Computed values

ordered Ta$_{0.75}$Nb$_{0.25}$C (P4/mmm) | PET-OMAD-S (machine-learned potential) | volume: 11.0 Å³/atom
NiTi$_2$ (P$\bar{3}$m1) | PBEsol | volume: 14.4 Å³/atom [measured: NiTi2 (Fd-3m): volume 15.11 Å³/atom (diffraction)]
nickel trialuminide (P$\bar{6}$m2) | PBEsol | volume: 14.2 Å³/atom
ordered In$_{0.5}$Al$_{0.5}$N (Pmc2$_1$) | PBEsol | volume: 12.8 Å³/atom